DFT results

* orthorhombic In2 Mg1 Rh1 in #63, (001) surface, 16.8 Å slab: MS-PBEl mean density of states in a window of roughly ±0.2 eV centred on EF 0.492 states/eV per atom
* TiTaCo2Al4 in P4mm: DFT-r2SCAN mean density of states in a window of roughly ±0.4 eV centred on EF 0.618 states/eV per atom
* Ti2TaGe6 in C222: PET-OMAD-S (machine-learned potential) atomic volume 15.6 Å^3/atom
* Sr2Cu2ZnO2S2 in I4/mmm, Cl substituting for S, 25% Cl: DFT-HSE06 calculated largest gap near EF 1.246 eV, calculated energy separation between the highest filled and lowest empty states 0.000 eV [experiment: undoped Sr2Cu2ZnO2S2 (I4/mmm): band gap 2.5 eV]
* BGO (bismuth germanate), selenium substitutional on bismuth, 1 of 8 replaced: DFT-HSE06 (remark: doubtful: it includes the strain energy of another functional's geometry) substitution energy 5.20 eV
* cubic Al1 Au2 in #225, (110) surface, 12.7 Å slab: r2SCAN+SOC (remark: doubtful: it includes the strain energy of another functional's geometry) surface energy 0.96 J m⁻²
* hexagonal Co3 Mn1 in #187, neutral manganese vacancy, 36-atom supercell: DFT-r2SCAN mean density of states in a window of roughly ±0.4 eV centred on EF 0.904 states/eV per atom, near-EF spin polarization -68.50 %, largest on-site spin moment 3.575 μ_B
* Hf2CSe in R3m, (11-20) surface, 6.8 Å film: HSE03 E_vac − EF 3.78 eV
* hexagonal Mo1 Si1 Ti1 in #189, (10-10) surface, 17.8 Å slab: HSE12s mean density of states in a window of roughly ±0.2 eV centred on EF 0.527 states/eV per atom
* triclinic Cu3 Nb2 O8 in #2, scandium substitutional on copper (site 2 of 2), doped with 16.7% scandium: HSE12 (remark: not the ground state; doubtful) calculated largest gap near EF 2.724 eV [experiment: Cu3 Nb2 O8 (P-1): band gap 2.5 eV (film, 145 nm, 295 K, UV-vis absorption edge)]
* rhombohedral Ni3 Sn2 in #166, (10-11) surface, 13.2 Å slab: DFT-PBEsol surface energy 1.29 J m⁻²
* Rh7Pd in Fm-3m, Ag substituting for Pd, 1 in 4: DFT-r2SCAN lattice parameter a 7.647 angstrom, mean dopant–neighbour distance over the 12 closest atoms 2.727 angstrom, change in average atomic volume 0.449 %
* orthorhombic Ba6 Hg1 In3 Zn2 in #71: DFT-PBEsol compression modulus 26 GPa
* trigonal S (sulfur) in #154, substitutional cadmium impurity (site 1 of 2), doped with 5.56% cadmium: evGW0@r2SCAN calculated largest gap near EF 2.389 eV, calculated energy separation between the highest filled and lowest empty states 2.389 eV [experiment: undoped S (Fddd): band gap 2.6 eV (300 K)]
* Ru1 Ta4 W1, (110) film, t ≈ 9 Å, outermost Ru atoms replaced with Fe: DFT-PBEsol mean nearest-neighbor separation 2.629 angstrom, geometric thickness (center to center of the outermost atoms) 6.678 angstrom, minimum distance d_min from a substitution site to any atom in the rest of the slab 2.441 angstrom
* rhombohedral Ga4 Ir1 Rh2 Sr1 in #166: OFR2 mean density of states in a window of roughly ±0.4 eV centred on EF 0.398 states/eV per atom
* orthorhombic Al1 Ce2 Ru2 in #64, (010) surface, 9.9 Å slab: r2SCAN+SOC calculated VBM–CBM gap 0.00 eV
* tetragonal MgAl2O4 (magnesium aluminate) in #141, bromine substitutional on oxygen, 1 of 16 replaced: DFT-PBEsol substitution energy 8.25 eV
* trigonal As1 Lu1 Pd1 in #157, gold substitutional on palladium, 1 of 9 replaced: DFT-HSE06 (remark: doubtful: it includes the strain energy of another functional's geometry) substitution energy 1.59 eV
* cubic Ba2FeTaO6 (barium iron tantalate) in #225, neutral iron vacancy, 40-atom supercell: r2SCAN+rVV10 (remark: not the ground state) net spin magnetisation per cell 14.07 μ_B, largest on-site spin moment 3.739 μ_B
* tetragonal Cs2 F4 Hg1 in #139, rubidium substitutional on cesium, doped with 10% rubidium: DFT-HSE06 lattice parameter a 4.685 angstrom, lattice parameter c 14.50 angstrom, mean dopant–neighbour distance over the 9 closest atoms 3.141 angstrom, change in average atomic volume -0.616 %
* orthorhombic CoCrO4 (cobalt chromate) in #63: WC (remark: doubtful: it includes the strain energy of another functional's geometry) formation energy per atom -1.47 eV per atom
* triclinic Hg1 S2 Se2 Te4 Zn7 in #1: Stillinger-Weber (force field) shear sound speed (polycrystalline) 2.296 km s⁻¹, elastic-constant Debye temperature TD 260.3 K
* monoclinic K2MoO2S2 (potassium dithiomolybdate) in #15, (001) surface, 12.3 Å slab: HSEsol+SOC calculated VBM–CBM gap 3.25 eV
* tetragonal Ba1 S1 Se2 in #113, rubidium substitutional on barium, 1 of 8 replaced: DFT-r2SCAN substitution energy 3.02 eV
* orthorhombic O5 Ru1 W1 in #38, phosphorus substitutional on oxygen (next to 2 Ru and 1 W), 1 of 20 replaced: DFT-PBEsol substitution energy 3.95 eV
* HfTi3Si2C6 in P3m1, Ta substituting for Hf, 1 in 4: DD-RSH-CAM calculated energy separation between the highest filled and lowest empty states 0.000 eV, net spin magnetisation per cell 1 μ_B, largest on-site spin moment 0.084 μ_B
* Sc5Ag4Zn in P4/mmm, (101) surface, 13.2 Å film: DFT-PBEsol surface energy 1.58 J m⁻²
* orthorhombic Ag1 Al1 Cu5 Rh1 in #25: DFT-PBEsol atomic volume 12.7 Å^3/atom
* SrMgZn2F8 in Cmmm, (100) surface, 10.1 Å film: HISS IP 10.65 eV
* monoclinic Pb6 Se7 Sn2 Te1 in #6, neutral tin interstitial, relative to the pure elements, supercell of 32 atoms: GAM (remark: doubtful: it includes the strain energy of another functional's geometry) formation enthalpy 3.12 eV
* tetragonal Bi2 Cu1 U1 in #129, (100) surface, 9.0 Å slab: DFT-HSE06 (remark: not the ground state) mean density of states in a window of roughly ±0.2 eV centred on EF 0.319 states/eV per atom, near-EF spin polarization 22.33 %, largest on-site spin moment 2.631 μ_B